Formula  Symmetry  Case  Functional  Remark  Magnetic moment [Bohr magnetons per atom]  experiment
Zr₂VC₂N  #139  at the lattice parameters of Zr₂TaC₂N  BEEF-vdW  -  0.21  -
La₂Co₂RhNi  #12  -  HSE12s  doubtful: it relaxed to a cell whose proportions differ from the given one's by over 8%  0.68  -
MnFe₂Pt  #166  at the lattice parameters of MnFe₂Ni  DFT-r2SCAN  -  2.31  -
L12 FePd₃  -  -  DFT-r2SCAN  -  1.11  saturation moment per atom = 1.09 μB (experimental moment per formula unit)
CsRb₃Ni₂O₄  #38  -  r2SCAN+rVV10  -  0.40  -
Ba₂LaRuO₆  #2  -0.5% (100) biaxial strain  DFT-r2SCAN  not the ground state  0.30  -
MgNdPtGe₂  #119  -  DFT-r2SCAN  -  0.65  -
La2FeAlO6  I4/m  +3% biaxial strain in the (001) plane, other dimensions held  optB86b-vdW+SOC  not the ground state  0.50  -